[rVV10] ReMo3S4Se2Te2 in P3m1, #156: lowest zone-center optical phonon frequency (negative if imaginary) = 15.88 cm-1
[rev-vdW-DF2] ZrTiS4 in P-3m1, #164, biaxially strained by -1.5% in the (0001) plane (remark: doubtful: the gap is so narrow that the bands may be crossed or inverted): computed E_g = 0.14 eV
[SG4] Cd2Hg3Te5 in R3m, #160: volume = 34.4 Å3/atom
[HSE06 hybrid DFT] Ti4AgAl5 in P4/mmm, #123, keeping the Ni4AgAl5 lattice: computed E_g = 0.00 eV
[r2SCAN+rVV10] MoTaNbC3 in P4mm, #99: electronic DOS in a window of about ±0.4 eV centered on the Fermi energy = 0.434 states/eV per atom
[DFT (PBEsol)] GaAl5N5P in R3: harmonic average of the effective mass of holes over crystal directions = 0.750 mₑ, G_VRH = 91.19 GPa, modulus of elasticity (Hill average) = 231.2 GPa, C11 = 305.1 GPa, C12 = 118.3 GPa
[rVV10] Mn2Ga2S5 in P-3m1 (remark: not the ground state; without LO-TO splitting): ω_max(Γ) = 368 cm-1; vs experiment: highest zone-centre phonon = 432 cm⁻¹ (single crystal, Raman)
[r2SCAN meta-GGA] Au2In2Te3Se in P1, #1: E_form = -0.30 eV per atom